DFT results

crystal	space group	case	theory	remark	result	lab value
EuSrVO4	I4mm	-1% uniaxial strain along [100]	GGA-PBEsol	-	volume 12.6 Å3/atom	-
BiTaO4	Cmmm	-	SevenNet-l3i5 (machine-learned potential)	-	volume 14.5 Å3/atom	BiTaO4 (Pnna): volume = 13.72 Å³/atom (diffraction)
GeSc2Se2Te2	Imm2	-3% uniaxial strain parallel to [001]	GGA-PBE	-	a 5.680 Å; b-axis length 5.830 Å; cell parameter along the c axis 11.04 Å; ρ_calc 5.229 g cm⁻³; average nearest-neighbor distance ⟨dNN⟩ 2.690 Å; shortest Te nearest-neighbour distance 2.805 Å	-
B1 InAs	-	-	GFN1-xTB (tight binding)	-	elastic stiffness constant C11 287.0 GPa; elastic stiffness constant C12 -5.44 GPa; elastic stiffness constant C44 -4.84 GPa	-
PNbC2	P63mc	at 1 GPa	LDA	-	volume 11.2 Å3/atom	-
PbSrTi2O6	P4/mmm	-	GGA-PBE	-	E_form -2.72 eV/atom	-
ZrN	P63/mmc	-1% uniaxial strain parallel to [0001]	AM05	doubtful	mean magnitude of the group velocity on the Fermi surface 4.768 10⁵ m/s	-
MgGeO2	Amm2	-	LDA	-	volume 11.4 Å3/atom	-
LaNiSi	I41md	-	GGA-PBE	-	DOS near EF (about ±0.2 eV) 0.765 states/eV per atom	-
2H-SiC	-	wurtzite starting geometry	GGA-PBEsol	-	E_form -0.27 eV/atom	SiC (cubic, beta, F-43m): formation enthalpy = -0.338 eV/atom (298.15 K)
hcp Hf	-	-	GGA-PBE	-	volume 22.6 Å3/atom	volume = 22.35 Å³/atom (diffraction)
Cu2ScAlO4	P2/m	-	GGA-PBEsol	-	volume 11.3 Å3/atom	-
Na4Br3Cl	Pm-3m	-	r²SCAN	-	volume 25.1 Å3/atom	-
La3YFe4O12	Im-3m	in the unit cell of La3YAl4O12	GGA-PBEsol	-	net magnetization 0.50 μ_B/atom	-
Au2ZnSnTe4	I-42m	-	r²SCAN	-	Fermi-level density of states 0.134 states/eV per atom	-
CdZn2S3	P3m1	-	r²SCAN	-	CBM effective mass 0.18 mₑ	-